Calculated properties

| Crystal | Symmetry | Case | experiment | Functional | Remark | Result |
|---|---|---|---|---|---|---|
| SnO (tin oxide) | - | two-dimensional structure | - | r²SCAN | doubtful: two programs disagree under PBEsol | lattice constant b 4.212 Å |
| wurtzite BN | - | +2% biaxial strain in the (0001) plane | - | GGA-PBE | - | energy relative to the unstrained cell 14.69 meV/atom; mean in-plane stress, positive in tension 19.09 GPa |
| intermetallic PdAu | R-3m | - | - | AM05 | doubtful | density of states within about 0.2 eV of the Fermi level 0.621 states/eV per atom |
| O6Si2Zr | C222 | - | - | optB88-vdW | - | mean electron mass 0.63 electron masses |
| CrFeIr4Ge2 (chromium iron iridium germanide) | R-3m | - | - | PW91 | - | density of states within about 0.2 eV of the Fermi level 0.865 states/eV per atom; spin polarisation near the Fermi level 3.12 %; largest spin moment on one atom 2.908 μB |
| ZrSi (zirconium silicide) | Cmmm | on the lattice of TiSi | unstrained ZrSi (phase not stated): band gap 0 eV (metallic, no gap) | rSCAN | - | calculated band gap 0.00 eV |
| HfZrO4 | P-4m2 | +0.8% uniaxial strain along [110] | - | GGA-PBEsol | - | calculated band gap 4.15 eV |
| hcp Ag | - | - | volume 17.81 Å³/atom (diffraction) | WC | - | volume 16.8 Å³ per atom |